dolomite-type CaB2SnO6 by DFT (PBE) -> lowest zone-center optical phonon frequency (negative if imaginary) 164.4 cm^-1, orientationally averaged electronic relative permittivity ε_r,∞ 3.295, n_avg (long-wavelength limit, mean over directions) 1.815, birefringence n_∥ − n_⊥ relative to the optic axis -0.153; vs experiment: refractive index = 1.778 (at 589 nm, in the basal plane, mineral optical data), size of the birefringence = 0.118 (nordenskioldine)
LiC in Immm by HSE06 hybrid DFT -> calculated E_g^dir 4.583 eV